Computed values

Ru3NiGeSi3 (Pm) was studied in revTPSS, where its density of states within about 0.2 eV of the Fermi level equals 0.403 states/eV per atom. rutile-type IrO₂ was studied in GGA-PBE, where its density of states within about 0.2 eV of the Fermi level equals 0.503 states/eV per atom. Hg₂SSe (R3̄m) was studied in LDA, where its density of states within about 0.2 eV of the Fermi level equals 0.477 states/eV per atom, its mean Fermi velocity equals 5.945 10⁵ m/s, its shear modulus (Hill average) equals 25.96 GPa, its Young's modulus (Hill average) equals 70.56 GPa, its elastic constant C11 equals 116.4 GPa and its elastic constant C12 equals 65.77 GPa. Within LAK, Fe₄N (Pm3̄m) (non-spin-polarized) is found to have a density of states within about 0.2 eV of the Fermi level of 2.217 states/eV per atom and an energy relative to the ferromagnetic start of 1513 meV per Fe atom. SrAl₂Si₂ (P3̄m1) was studied in r²SCAN, where its density of states within about 0.2 eV of the Fermi level equals 0.085 states/eV per atom. Within rSCAN, Re₃B (Cmcm) is found to have a density of states within about 0.2 eV of the Fermi level of 0.541 states/eV per atom. Bi₂RuFeO₆ (R3) was studied in GGA-PBEsol (remark: doubtful: the average over energy may be far from the value at the Fermi level itself, and can even change the other way), where its density of states within about 0.2 eV of the Fermi level equals 0.674 states/eV per atom. When unstrained TiCo2Al (Fm-3m) is measured, the ordered moment is 0.35 μB (for Co). TiCo2Al (P4/mmm) (-4.5% uniaxial strain along [001], other dimensions held) was studied in GGA-PBE, where its density of states within about 0.2 eV of the Fermi level equals 0.579 states/eV per atom, its mean Fermi velocity equals 2.952 10⁵ m/s, its spin polarisation near the Fermi level equals 11.07 % and its largest spin moment on one atom equals 0.429 μB. Within GGA-PBE, TaTi₃Si₄ (Pmmm) (biaxial ε_∥ = +0.5%, (100) plane) is found to have a density of states within about 0.2 eV of the Fermi level of 0.620 states/eV per atom, an energy relative to the unstrained cell of 0.428 meV/atom and a mean in-plane stress, positive in tension of 1.029 GPa. Sn₂VSiGe₄ (Pm) (at the lattice parameters of Sn₂PbSiGe₄) was studied in LDA, where its density of states within about 0.2 eV of the Fermi level equals 0.468 states/eV per atom, its spin polarisation near the Fermi level equals 66.93 % and its largest spin moment on one atom equals 0.891 μB. Within GGA-PBE, Au₃Cu (Pm3̄m) (remark: doubtful) is found to have a density of states within about 0.2 eV of the Fermi level of 0.263 states/eV per atom. Ti₃SnO₄ (Imm2) was studied in vdW-DF-cx, where its density of states within about 0.2 eV of the Fermi level equals 0.457 states/eV per atom. W₂Ta (I4/mmm) was studied in rSCAN, where its density of states within about 0.2 eV of the Fermi level equals 0.369 states/eV per atom and its mean Fermi velocity equals 8.120 10⁵ m/s. Within r²SCAN, WC-type TaC is found to have a density of states within about 0.2 eV of the Fermi level of 0.789 states/eV per atom and a mean Fermi velocity of 3.829 10⁵ m/s. Ru₃Ir (Pmm2) (biaxial ε_∥ = +1.5%, (010) plane) was studied in LAK, where its density of states within about 0.2 eV of the Fermi level equals 0.797 states/eV per atom and its mean Fermi velocity equals 5.896 10⁵ m/s. Within rSCAN, PtBi₂ (P3̄m1) (initial space group C2/m) is found to have a density of states within about 0.2 eV of the Fermi level of 0.606 states/eV per atom. Pd₂Ni₂PtSi₃ (Pm) was studied in r²SCAN, where its density of states within about 0.2 eV of the Fermi level equals 0.432 states/eV per atom. CoNiTe₂ (P3̄m1) (ε_[0001] = -2%, uniaxial) was studied in GGA-PBEsol, where its density of states within about 0.2 eV of the Fermi level equals 0.780 states/eV per atom, its mean Fermi velocity equals 3.425 10⁵ m/s, its energy relative to the unstrained cell equals 3.101 meV/atom and its uniaxial stress, positive in tension equals -2.808 GPa. Within LDA, wüstite (FeO) (remark: doubtful) is found to have a density of states within about 0.2 eV of the Fermi level of 0.996 states/eV per atom and a spin polarisation near the Fermi level of -40.93 %. Ti₃Al₅ (Pmmm) (ε_[100] = +1%, uniaxial) was studied in GGA-PBEsol, where its density of states within about 0.2 eV of the Fermi level equals 0.593 states/eV per atom, its energy relative to the unstrained cell equals 0.717 meV/atom and its uniaxial stress, positive in tension equals 1.595 GPa. Bi₂Sb₂P₃I₃ (Cm) was studied in LDA, where its density of states within about 0.2 eV of the Fermi level equals 0.310 states/eV per atom. Within PBE+D3(BJ), NbSSe (R3m) (at the lattice parameters of MoSSe) is found to have a density of states within about 0.2 eV of the Fermi level of 0.851 states/eV per atom, a mean Fermi velocity of 2.397 10⁵ m/s, a shear modulus (Hill average) of 33.05 GPa, a Young's modulus (Hill average) of 85.25 GPa, an elastic constant C11 of 204.6 GPa and an elastic constant C12 of 72.23 GPa. Within PBE+U, SrFeNO₂ (P4/mmm) is found to have a density of states within about 0.2 eV of the Fermi level of 0.379 states/eV per atom, a spin polarisation near the Fermi level of 92.75 % and a largest spin moment on one atom of 3.439 μB. Measurements on SiC (phase not stated) find a shear modulus of 168 GPa (298 K). Measurements on SiC (α, P63mc) find a Young's modulus of 390 GPa (ceramic, sintered). rock-salt SiC (Fm3̄m) was studied in GGA-PBEsol, where its density of states within about 0.2 eV of the Fermi level equals 0.140 states/eV per atom, its shear modulus (Hill average) equals 217.6 GPa, its Young's modulus (Hill average) equals 509.4 GPa and its energy relative to the P63mc structure equals 657.8 meV/atom. Within GGA-PBE, AgTe₃ (Im3̄m) (uniaxial [111] strain of +1.5%, laterally clamped) (remark: doubtful) is found to have a density of states within about 0.2 eV of the Fermi level of 0.422 states/eV per atom and a mean Fermi velocity of 8.002 10⁵ m/s. δ′-NbN (ε_[11̄00] = +1.6%, uniaxial) was studied in LAK, where its density of states within about 0.2 eV of the Fermi level equals 0.276 states/eV per atom and its mean Fermi velocity equals 4.335 10⁵ m/s. Within r²SCAN, LuYTi2O6 (P4/mmm) is found to have a density of states within about 0.2 eV of the Fermi level of 0.368 states/eV per atom. As measured, unstrained Cu2MnSnS4 (I-42m) has an ordered moment of 4.28 μB (single crystal, for Mn, 2 K, single-crystal neutron diffraction). stannite-type Cu₂MnSnS₄ (biaxial ε_∥ = -1.5%, (100) plane) was studied in GGA-PBE, where its density of states within about 0.2 eV of the Fermi level equals 0.121 states/eV per atom, its spin polarisation near the Fermi level equals 17.14 %, its largest spin moment on one atom equals 4.099 μB, its energy relative to the unstrained cell equals 1.992 meV/atom and its mean in-plane stress, positive in tension equals -0.957 GPa. Within LAK, VCoAg (Imm2) (remark: doubtful) is found to have a density of states within about 0.2 eV of the Fermi level of 0.942 states/eV per atom and a mean Fermi velocity of 1.867 10⁵ m/s. Within r²SCAN, CrSi (P2₁3) (biaxial ε_∥ = +1%, (001) plane) is found to have a density of states within about 0.2 eV of the Fermi level of 0.988 states/eV per atom, an energy relative to the unstrained cell of 3.344 meV/atom and a mean in-plane stress, positive in tension of 4.490 GPa. Within LDA, TaMoSe4 (P-6m2) is found to have a density of states within about 0.2 eV of the Fermi level of 0.433 states/eV per atom. Within GGA-PBEsol, AlB₂N₂P (Imm2) (biaxial ε_∥ = -3.6%, (001) plane) is found to have a density of states within about 0.2 eV of the Fermi level of 0.119 states/eV per atom, an energy relative to the unstrained cell of 36.68 meV/atom and a mean in-plane stress, positive in tension of -13.29 GPa.